DFT results

Crystal; Space group; System; experiment; Functional; Result
CuPt-ordered In0.5Ga0.5P; -; at 4.5 GPa; -; GGA-PBEsol; "lattice parameter a 3.924 angstrom; c 19.36 angstrom; ρ 4.759 g/cm^3; mean nearest-neighbour distance 2.361 angstrom; shortest P–neighbor distance in the first coordination shell 2.308 angstrom; maximum first-shell bond length around phosphorus 2.495 angstrom"
AuIn3; I4/mmm, No. 139; -; -; GGA-PBEsol; "lattice parameter a 4.457 angstrom; ρ 10.00 g/cm^3; mean nearest-neighbour distance 3.151 angstrom"
beta-Si3N4; P63/m; +0.5% biaxial strain in the (0001) plane; unstrained Si3N4 (β, P63/m): a = 7.586, c = 2.902 Å, density 3.19 g/cm³ (x-ray diffraction); GGA-PBE; "lattice parameter a 7.701 angstrom; c 2.920 angstrom; ρ 3.107 g/cm^3; mean nearest-neighbour distance 1.750 angstrom; shortest Si–neighbor distance in the first coordination shell 1.749 angstrom; maximum first-shell bond length around silicon 1.754 angstrom"
LuF3; P-3m1; -; LuF3 (orthorhombic, Pnma): density 8.3 g/cm³ (298 K); GGA-PBEsol; "lattice parameter a 3.868 angstrom; c 4.270 angstrom; ρ 6.963 g/cm^3; mean nearest-neighbour distance 2.208 angstrom; shortest Lu–neighbor distance in the first coordination shell 2.135 angstrom; maximum first-shell bond length around lutetium 2.280 angstrom"
Ba3SrNb2O9; P63/mmc, No. 194; at 6 GPa; Ba3SrNb2O9 (P63/mmc) at ambient pressure: a = 6.064, c = 15.38 Å (diffraction); GGA-PBE; "lattice parameter a 5.959 angstrom; c 15.58 angstrom; ρ 5.750 g/cm^3; mean nearest-neighbour distance 2.148 angstrom; shortest Ba–neighbor distance in the first coordination shell 2.742 angstrom; maximum first-shell bond length around barium 2.997 angstrom"
WMoS3Se; R3m; +3% biaxial strain in the (0001) plane; -; rev-vdW-DF2; "lattice parameter a 3.301 angstrom; c 36.80 angstrom; ρ 6.527 g/cm^3; mean nearest-neighbour distance 2.459 angstrom; shortest Mo–neighbor distance in the first coordination shell 2.442 angstrom; maximum first-shell bond length around molybdenum 2.442 angstrom"
MgSn2O3; -; nanosheet, +2% uniaxial strain along a shortest lattice vector; -; DFT-LDA; "lattice parameter a 5.496 angstrom; b-axis lattice constant 16.09 angstrom; mean nearest-neighbour distance 2.044 angstrom; thickness between the outermost atoms 2.341 angstrom; shortest O–neighbor distance in the first coordination shell 1.964 angstrom; maximum first-shell bond length around oxygen 2.241 angstrom"
HfSn3C4; P-43m; -; -; GGA-PBE; "lattice parameter a 5.081 angstrom; ρ 7.378 g/cm^3; mean nearest-neighbour distance 2.190 angstrom"
Ti3VC2N2; R-3m, No. 166; -1.6% uniaxial strain along [0001]; -; GGA-PBE; "lattice parameter a 3.015 angstrom; c 28.95 angstrom; ρ 5.390 g/cm^3; mean nearest-neighbour distance 2.106 angstrom; shortest C–neighbor distance in the first coordination shell 2.095 angstrom; maximum first-shell bond length around carbon 2.112 angstrom"
Ta3Nb2VN6; P3; +1.2% biaxial strain in the (0001) plane; -; r²SCAN; "lattice parameter a 5.233 angstrom; c 5.702 angstrom; ρ 10.60 g/cm^3; mean nearest-neighbour distance 2.083 angstrom; shortest Nb–neighbor distance in the first coordination shell 2.059 angstrom; maximum first-shell bond length around niobium 2.165 angstrom"
LiMnRhO4; Imma; -; -; PBE+U; "lattice parameter a 5.880 angstrom; b-axis lattice constant 6.112 angstrom; c 8.351 angstrom"
AuInSn3; Cc, No. 9; -1% uniaxial strain along [001]; -; r²SCAN; "lattice parameter a 11.74 angstrom; b-axis lattice constant 6.566 angstrom; c 6.526 angstrom; ρ 8.816 g/cm^3; mean nearest-neighbour distance 2.872 angstrom; shortest Sn–neighbor distance in the first coordination shell 2.856 angstrom"
InTe; C2/m; -; InTe (I4/mcm): density 6.29 g/cm³ (298 K); PBE+D3(BJ); "lattice parameter a 12.39 angstrom; b-axis lattice constant 4.454 angstrom; c 4.713 angstrom; ρ 6.595 g/cm^3; mean nearest-neighbour distance 2.880 angstrom; β angle of the conventional unit cell 110.2 degrees"
In2AlAs2Sb; P3m1, No. 156; -; -; GGA-PBEsol; "lattice parameter a 4.307 angstrom; c 10.59 angstrom; ρ 5.153 g/cm^3; mean nearest-neighbour distance 2.583 angstrom"
γ-titanium monohydride; P42/mmc, No. 131; +2.4% biaxial strain in the (001) plane; -; r²SCAN; "lattice parameter a 3.021 angstrom; c 4.462 angstrom; ρ 3.987 g/cm^3; mean nearest-neighbour distance 1.878 angstrom; shortest Ti–neighbor distance in the first coordination shell 1.878 angstrom; maximum first-shell bond length around titanium 1.878 angstrom"
ordered Sn0.5Ge0.5Si2N4; Pm, No. 6; -3% biaxial strain in the (001) plane; -; GGA-PBE; "lattice parameter a 7.649 angstrom; b-axis lattice constant 2.946 angstrom; c 8.033 angstrom; ρ 4.324 g/cm^3; mean nearest-neighbour distance 1.757 angstrom; shortest Ge–neighbor distance in the first coordination shell 1.826 angstrom"
Hf2CoNi2Si4; Imm2, No. 44; at 10 GPa; -; GGA-PBE; "lattice parameter a 3.911 angstrom; b-axis lattice constant 6.776 angstrom; c 9.416 angstrom; ρ 8.594 g/cm^3; mean nearest-neighbour distance 2.376 angstrom; shortest Co–neighbor distance in the first coordination shell 2.296 angstrom"
barium titanium sulfide (BaTiS3); P63/mmc, No. 194; -; a = 6.743, c = 5.832 Å (2H-BaNiO3 type); GGA-PBEsol; "lattice parameter a 6.636 angstrom; c 5.722 angstrom; ρ 4.282 g/cm^3; mean nearest-neighbour distance 2.591 angstrom"
Cu3GaN; Pm-3m, No. 221; at 2.5 GPa; -; r²SCAN; "lattice parameter a 3.915 angstrom; ρ 7.595 g/cm^3; mean nearest-neighbour distance 2.119 angstrom; shortest N–neighbor distance in the first coordination shell 1.957 angstrom; maximum first-shell bond length around nitrogen 1.957 angstrom; relative volume change -1.778 %"
W3MnCo4P4; Pm, No. 6; -1.6% biaxial strain in the (010) plane; -; GGA-PBEsol; "lattice parameter a 5.702 angstrom; b-axis lattice constant 3.682 angstrom; c 6.543 angstrom; ρ 11.68 g/cm^3; mean nearest-neighbour distance 2.215 angstrom; shortest Mn–neighbor distance in the first coordination shell 2.260 angstrom"
Ho2Co4Cu2P5; I4/mmm; -; -; GGA-PBE; "lattice parameter a 3.739 angstrom; c 25.88 angstrom"
cubic cesium silver indium chloride; -; -; a = 10.47 Å (cubic double perovskite (elpasolite), 300 K, powder XRD); GGA-PBEsol; "lattice parameter a 10.37 angstrom; ρ 4.172 g/cm^3; mean nearest-neighbour distance 2.770 angstrom"
CaBeTiPb2; P4/nmm, No. 129; -; -; GGA-PBE; "lattice parameter a 4.494 angstrom; c 11.74 angstrom; ρ 7.164 g/cm^3; mean nearest-neighbour distance 2.789 angstrom"
TaCoAl; Cmmm; -; -; GGA-PBEsol; "lattice parameter a 3.795 angstrom; b-axis lattice constant 11.89 angstrom; c 3.692 angstrom; ρ 10.64 g/cm^3; mean nearest-neighbour distance 2.647 angstrom"